| Formula | Space group | System | Method | Mean atomic volume [Å3/atom] | lab value |
|---|---|---|---|---|---|
| Ba2 O6 Te1 Zn1 | Fm$\bar{3}$m, No. 225 | - | r²SCAN | 13.5 | - |
| Ni9 O10 | P$\bar{1}$, No. 2 | - | r²SCAN | 9.3 | - |
| Nb5Ge3 | I4/mcm | - | r²SCAN | 16.8 | - |
| As3 Ge2 Mg2 P1 | C2, No. 5 | - | HSE06 | 24.0 | - |
| MgC2S2O6F6 | R-3 | - | r²SCAN+rVV10 | 12.6 | - |
| N1 Ti2 Zn1 | Cmcm, No. 63 | - | r²SCAN | 12.6 | - |
| Cu3Au2 | P4/m | - | r²SCAN | 14.0 | - |
| Mg1 O6 Sb2 | P$\bar{3}$1m, No. 162 | - | r²SCAN+rVV10 | 11.5 | Mg1 O6 Sb2 (P42/mnm): volume = 10.97 Å³/atom (diffraction) |
| Ba2 O5 Sc2 | Pbam, No. 55 | - | r²SCAN+rVV10 | 15.5 | - |
| Cd1 S4 Zn3 | I$\bar{4}$2m, No. 121 | - | r²SCAN | 20.9 | - |
| Sr4Ta3O10 | I4/mmm | - | r²SCAN | 13.7 | - |
| Al1 B2 Lu1 O6 | R$\bar{3}$, No. 148 | - | HSE06 | 9.5 | - |
| I1 N1 Th1 | P4/nmm, No. 129 | - | r²SCAN+rVV10 | 26.2 | - |
| Sr2Zn3As2O2 | I4/mmm | - | r²SCAN+rVV10 | 17.3 | - |
| Y6Ir5 | Immm | - | r²SCAN | 21.5 | - |
| O6 Se2 Ti1 | P2$_{1}$/c, No. 14 | - | r²SCAN | 14.1 | volume = 13.75 Å³/atom (diffraction) |
| Mo4N3 | Imm2 | - | PBEsol | 10.7 | - |
| wolframite-type MgMoO4 | P2/c | - | r²SCAN+U | 10.9 | MgMoO4 (C2/m): volume = 13.23 Å³/atom (293 K, diffraction) |
| CuC$_{3}$N$_{3}$H$_{4}$Cl | P$\bar{1}$, No. 2 | - | r²SCAN+rVV10 | 10.7 | volume = 11.39 Å³/atom (203 K, diffraction) |
| Gd2 Os1 | Pnma, No. 62 | - | r²SCAN | 24.3 | - |
| Cd1 Cs1 Nd1 Te3 | Cmcm, No. 63 | - | HSE06+D3 | 36.2 | volume = 38.20 Å³/atom (293 K, diffraction) |
| Cr1 Cu48 Sn15 | Fmm2, No. 42 | - | r²SCAN | 14.0 | - |
| Co4 Ho1 Ni1 | P$\bar{6}$m2, No. 187 | - | r²SCAN | 13.5 | - |
| Fe48 Sn15 Zn1 | Fmm2, No. 42 | - | r²SCAN | 14.1 | - |
| In1 Pt2 Sb1 | P$\bar{6}$m2, No. 187 | - | r²SCAN | 20.4 | - |
| N1 Ni2 Ta4 | Fd$\bar{3}$m, No. 227 | - | r²SCAN | 13.7 | - |
| Er1 F4 Na1 | I4$_{1}$/amd, No. 141 | - | r²SCAN | 12.6 | - |
| In2 O6 W1 | P321, No. 150 | - | r²SCAN | 12.3 | - |
| Ho8CoCu8Pb7 | Fmm2 | - | PBEsol | 20.8 | - |
| As1 Hf35 | P$\bar{6}$m2, No. 187 | non-spin-polarized | r²SCAN | 22.1 | - |
| As2 P2 S7 | P2$_{1}$/c, No. 14 | - | r²SCAN+rVV10 | 24.8 | volume = 25.00 Å³/atom (diffraction) |
| Ga6 La1 | P4/nbm, No. 125 | - | r²SCAN+rVV10 | 20.0 | - |